DFT results

crystal; symmetry; case; functional; remark; result; measured
HgPSeS2; C2/m; -; HSE06+D3; -; "density 5.126 g/cm³; mean distance to the nearest neighbour 2.181 Å; lattice constant a 6.577 Å; lattice constant b 10.88 Å; lattice constant c 7.241 Å; β of the conventional cell 110.4 °"; -
AgSn2; Fm-3m; -0.8% biaxial strain parallel to (111); HSE06; -; volume 25.5 Å³ per atom; -
Cu2Se3Si; Imm2; -; optB86b-vdW; -; volume 21.0 Å³ per atom; -
tetragonal SrC2; I4/mmm; -0.5% biaxial strain in the (100) plane; r2SCAN; -; "lattice constant c 6.778 Å; density 3.255 g/cm³; mean distance to the nearest neighbour 1.757 Å; shortest distance from Sr to its first shell of neighbours 2.762 Å; longest distance from Sr to its first shell of neighbours 2.966 Å; strain normal to the (100) plane 0.264 %"; "unstrained SrC2 (C11, I4/mmm): a = 4.12, c = 6.69 Å; unstrained SrC2 (tetragonal, I4/mmm): density = 3.2 g/cm³"
Ca2F2S; P-3m1; -; AFQMC; -; cohesive energy 5.144 eV/atom; -
AuCoP; P4/nmm; -; PBEsol; without LO-TO splitting; top optical phonon 378 cm⁻¹; -
LaMgNi2P2; P-3m1; -; WC; -; density of states within about 0.2 eV of the Fermi level 0.494 states/eV per atom; -
AuLiMoSe4; I-4; -; PBEsol0; -; calculated band gap 0.84 eV; -
MgHf3P4; Pm-3m; -; SCAN; -; energy of formation -1.18 eV per atom; -
Mg3STe2; P-3m1; +2% biaxial strain parallel to (10-10); r2SCAN; -; lowest optical phonon at the zone centre (negative if imaginary) 43.52 cm⁻¹; -
PSc4Se3; Pm-3m; -2% biaxial strain parallel to (111); WC; -; calculated band gap 0.00 eV; -
half-Heusler GeNiZr; -; -1.5% biaxial strain parallel to (001); PET-OMat-S (machine-learned potential); -; "lowest optical phonon at the zone centre (negative if imaginary) 205.0 cm⁻¹; mean lattice thermal conductivity at 300 K 19.28 W/(m K); lattice thermal conductivity across the c axis at 300 K 19.51 W/(m K); lattice thermal conductivity along the c axis at 300 K 18.81 W/(m K); mean lattice thermal conductivity at 300 K with a single isotope of each element 22.25 W/(m K)"; -
AlIrLiTa; F-43m; +4.5% biaxial strain parallel to (001); r2SCANh; -; calculated band gap 0.84 eV; -
Cu3ZnAl2; P4/mmm; -; LDA; -; volume 12.3 Å³ per atom; -
AlNaO6Sn2; R3; -; PBEsol; -; "mean electronic relative permittivity 4.179; long-wavelength refractive index (mean over directions) 2.044"; -
InN3Sc2; I4/mmm; -; r2SCAN; -; "lattice constant a 3.223 Å; lattice constant c 13.75 Å; density 5.738 g/cm³; mean distance to the nearest neighbour 2.237 Å; shortest distance from N to its first shell of neighbours 2.216 Å; longest distance from N to its first shell of neighbours 2.352 Å"; -
Tl3TaS4; I-43m; -; DD-RSH-CAM; -; calculated smallest direct gap 3.675 eV; optical gap = 2.6 eV (optical transmittance edge)
WGe2 (tungsten digermanide); I4/mmm; -2% biaxial strain parallel to (001); LDA; -; volume 14.2 Å³ per atom; -
Ag2CsRbTe2; P-3m1; -; PBEsol; -; elastic Debye temperature 169.6 K; -
Au3Cr; Pm-3m; -; SCAN; -; net moment 1.16 μB per atom; -
AsGa4NP2; P-4m2; -; r2SCAN; doubtful; lattice thermal conductivity along the c axis at 300 K 16.05 W/(m K); -
L10 CoPt; P4/mmm; +2% [001] uniaxial strain; HSE06; -; "density of states within about 0.2 eV of the Fermi level 0.400 states/eV per atom; spin polarisation near the Fermi level -44.33 %; largest spin moment on one atom 2.348 μB"; CoPt (P4/mmm): ordered moment = 1.7 μB (for Co, on a powder)
Au2RbSbSe4; I222; pressure: 1.5 GPa; HSE06; -; "lattice constant a 6.622 Å; lattice constant b 8.323 Å; lattice constant c 8.833 Å; density 6.256 g/cm³; mean distance to the nearest neighbour 2.582 Å; mean distance from the Sb site to its 4 nearest neighbours 2.503 Å"; -
3C-SiC; F-43m; +0.75% shear strain between [110] and [001]; AK13; -; "mean electronic relative permittivity 6.387; long-wavelength refractive index (mean over directions) 2.527"; "unstrained SiC (3C, F-43m): electronic permittivity = 6.52; unstrained SiC (F-43m): refractive index = 2.55 (300 K)"
ordered ZnTe0.5Se0.5; Cm; -; PBEsol; -; calculated band gap 1.00 eV; ZnTe0.5Se0.5 (alloy, F-43m): band gap = 2.12 eV
In2GaAlSb3As; P1; -; PET-OMat-S+D3(BJ) (machine-learned potential); -; volume 30.1 Å³ per atom; -
LaIr2B2N; I4/mmm; +0.8% uniaxial strain along [001]; SevenNet-0 (machine-learned potential); without LO-TO splitting; top optical phonon 719 cm⁻¹; -
LaYInZn; F-43m; -; PET-OMat-S (machine-learned potential); -; volume 27.2 Å³ per atom; -
Fe5W; P-62m; -; SevenNet-0 (machine-learned potential); -; volume 11.8 Å³ per atom; -
GeNb3Ta2; R-3m; -; HSE06; -; volume 17.7 Å³ per atom; -
Rh3Ru; Pmmm; -; LDA; -; bulk modulus 325 GPa; -
Br4HgLi2; I-42m; pressure: 1 GPa; r2SCAN+D4; -; static permittivity 6.6; -